Simulation summary

Cr2BeS4 in Pnma / HSE06 hybrid DFT / net magnetic moment μ 0.86 μ_B/atom
FeMn2ZnO4 in Cmmm / r²SCAN+U / E_form -1.73 eV atom⁻¹
AlNi3NaO5 in P2/m / r2SCAN meta-GGA / average volume per atom 9.3 Å³ per atom
PdGeF6 in R-3 / HSE06 hybrid DFT / maximum local magnetic moment 1.52 Bohr magnetons / μ_0M 0.00 T / energy of the lowest non-ferromagnetic order relative to the ferromagnetic state -3 meV per magnetic atom
lead iodide in I4/mmm / DFT (PBE) / E_form -0.51 eV atom⁻¹ [experiment: PbI2 (P-3m1): formation enthalpy -175.5 kJ/mol (standard enthalpy quoted from a thermochemical table)]
LaSbO3 in P21/c / HSE06 hybrid DFT / calculated E_g 3.92 eV
CoLa3 in Pnma / r2SCAN meta-GGA / average volume per atom 29.9 Å³ per atom
cadmium telluromolybdate in P-421m / r²SCAN+rVV10 / calculated density 5.76 g/cm3 / formation energy with respect to competing phases 9 meV/atom / cohesive energy (E_coh) 4.67 eV atom⁻¹ [experiment: density 5.682 g/cm³ (tetragonal, X-ray density from lattice parameters)]
Rb3VO4 in P21 / DD-r²SCANH with spin-orbit coupling / calculated E_g 7.72 eV
TiOs2Si2 in I4/mmm / DFT (PBE) / average volume per atom 15.5 Å³ per atom
FeClF2 in P4212 / r²SCAN+rVV10 / maximum local magnetic moment 3.85 Bohr magnetons / μ_0M 0.00 T / energy of the lowest non-ferromagnetic order relative to the ferromagnetic state -170 meV per magnetic atom
BiYTeS2 in P3m1 / r²SCAN+rVV10 / net magnetic moment μ 0.00 μ_B/atom
Cu4KAsTe in R3m / r2SCAN meta-GGA / average volume per atom 19.4 Å³ per atom
MgF2·5H2O in Pbcn / DD-r²SCANH / calculated E_g 11.11 eV
SrNaAs in P-62m / HSE06 hybrid DFT / calculated E_g 1.60 eV
pyrochlore yttrium dititanate / r2SCAN meta-GGA / calculated density 4.98 g/cm3 / formation energy with respect to competing phases 9 meV/atom / cohesive energy (E_coh) 7.05 eV atom⁻¹ [experiment: density 5.03 g/cm³ (pyrochlore, directly measured density)]